Crystal  Symmetry  Case  Theory  Remark  Result  experiment
BePbN2  I-42d  -  WC  -  calculated band-gap energy 0.25 eV  -
tetragonal InB3P2Sb2  P-4m2, No. 115  -  PET-OMat-S (machine-learned potential)  without LO-TO splitting  highest-frequency Γ mode without LO–TO splitting 619 cm-1  -
rhombohedral LiYSSe  R3m, No. 160  -  DFT (PBEsol)  -  formation enthalpy -1.82 eV per atom  -
rhombohedral Ga3B2Sb5  R3m, No. 160  -  HISS+SOC  doubtful: the gap is so narrow that the bands may be crossed or inverted  calculated smallest direct gap 0.030 eV  -
InGeCrF6  P3  -  rVV10  -  atomic volume 16.4 Å3/atom  -
NbIr5Al4  P4/mmm  -  r2SCAN meta-GGA  -  formation enthalpy -0.99 eV per atom  -
MgZn7S6Se2  P3m1  -  r2SCAN meta-GGA  -  lowest optical-branch frequency at the BZ center (negative for an imaginary mode) 29.09 cm-1; mean κ_lat (T = 300 K) 12.47 W/mK; in-plane (⊥ c) lattice thermal conductivity at 300 K 14.37 W/mK; average κL at 300 K (isotopically pure) 12.99 W/mK  -
TaNb2Mo3  P4/mmm  -  vdW-DF2  -  electronic DOS in a window of about ±0.4 eV centered on the Fermi energy 0.727 states/eV per atom  -
Zn4InGaO7  P63/mmc  -2.4% biaxial strain in the (0001) plane  r2SCAN meta-GGA  -  calculated band-gap energy 1.51 eV  Zn4InGaO7 (amorphous): optical gap = 2.85 eV (298 K, nominal target composition, film Zn content differs, Tauc plot)
trigonal Pb3Sn3S4Se2  P3m1, No. 156  -1% uniaxial strain along [0001]  N12  doubtful: the differences between the cells may be largely numerical noise or rounding; without LO-TO splitting  highest-frequency Γ mode without LO–TO splitting 228 cm-1  -
rutile germania  P42/mnm, No. 136  -  vdW-DF-C09  -  calculated smallest direct gap 0.833 eV  band gap = 4.68 eV (rutile)
HfZr2MoN4  Pmmm  -  BEEF-vdW  -  electronic DOS in a window of about ±0.2 eV centered on the Fermi energy 0.387 states/eV per atom  -
Ba2N2H  C2/c  -1% biaxial strain in the (001) plane  SevenNet-0 (machine-learned potential)  -  energy difference ΔE with respect to the unstrained lattice 0.787 meV per atom; average in-plane normal stress (+ tensile, − compressive) -0.607 GPa  -
monoclinic SrRu2S4O2  C2, No. 5  +2% biaxial strain in the (001) plane, other dimensions held  DFT (PBEsol)  -  calculated band-gap energy 0.00 eV  -
ZnSnBr6  R-3  -  r2SCAN meta-GGA  -  hole effective mass (harmonic mean over directions) 0.650 m_0  -
tetragonal zinc indium selenide (ZnIn2Se4)  P-42m, No. 111  +1% biaxial strain in the (001) plane  HSE06 hybrid DFT  -  lattice parameter a 5.866 Å; lattice constant c 5.671 Å; density ρ 5.199 g/cm^3; average distance from each atom to its closest neighbor 2.525 Å; min. In–1NN distance 2.609 Å; largest In–ligand distance in the first coordination shell 2.609 Å  unstrained ZnIn2Se4 (I-4): density = 5.36 g/cm³ (direct experimental density, not x-ray)
Cu2Ga2STe3  C2  +1.8% shear strain between [100] and [010]  HSE06 hybrid DFT  -  calculated smallest direct gap 1.436 eV; energy difference ΔE with respect to the unstrained lattice 1.026 meV per atom; shear stress τ 0.724 GPa  -
trigonal BaCa2P2  P-3m1, No. 164  +1.5% uniaxial strain along [11-20]  DFT-LDA  -  calculated smallest direct gap 1.292 eV  -
tetragonal Ca2CuAuO4  P4/mmm, No. 123  -  HISS  without LO-TO splitting  highest-frequency Γ mode without LO–TO splitting 853 cm-1  -
tetragonal NaH2N  P-421m, No. 113  -1% biaxial strain in the (001) plane  rVV10  -  calculated band-gap energy 2.37 eV  -
tetragonal MgCdPb2P4  I-4, No. 82  -  r²SCAN+rVV10  -  average electron effective mass 0.04 m_0  -
monoclinic zirconium dioxide  -  -  PET-OMAD-S (machine-learned potential)  -  atomic volume 11.6 Å3/atom  volume = 11.88 Å³/atom (diffraction)
B2GaAl2N5  I-4m2  -  DFT (PBEsol)  -  static dielectric constant ε0 11.0  -
monoclinic Sr2BaPbS4  P2/m, No. 10  -  GLLB-SC  -  average electron effective mass 0.45 m_0  -
orthorhombic hafnia (HfO2)  Pca21, No. 29  -  optPBE-vdW  -  atomic volume 11.3 Å3/atom  HfO2 (P21/c): volume = 11.53 Å³/atom (diffraction)
hexagonal RbYO2  P63/mmc, No. 194  -  r2SCAN meta-GGA  -  atomic volume 17.1 Å3/atom  -
monoclinic Y4CSeS2  P2/m, No. 10  -  PET-MAD-S 1.6 (machine-learned potential)  without LO-TO splitting  highest-frequency Γ mode without LO–TO splitting 413 cm-1  -
monoclinic SrSnSb2O8  C2/m, No. 12  -  r²SCAN+D3(BJ)-ATM  -  lowest optical-branch frequency at the BZ center (negative for an imaginary mode) -48.40 cm-1; direction-averaged optical dielectric constant 3.561; long-wavelength index of refraction (isotropic average) 1.887  -
Ni3ZnAl2  P4/mmm  -  HSE06 hybrid DFT  -  lowest optical-branch frequency at the BZ center (negative for an imaginary mode) 136.4 cm-1  -
MoCu2Au2  P-3m1  -  EAM (force field)  -  lowest optical-branch frequency at the BZ center (negative for an imaginary mode) 38.86 cm-1  -
tetragonal YAlIn2N4  P-42m, No. 111  -  TM  -  atomic volume 14.7 Å3/atom  -
tetragonal BaAg2Sn2  I4/mmm, No. 139  +0.75% biaxial strain in the (100) plane  HSE06 hybrid DFT  -  atomic volume 27.5 Å3/atom  unstrained BaAg2Sn2 (I4/mmm): volume = 26.26 Å³/atom (diffraction)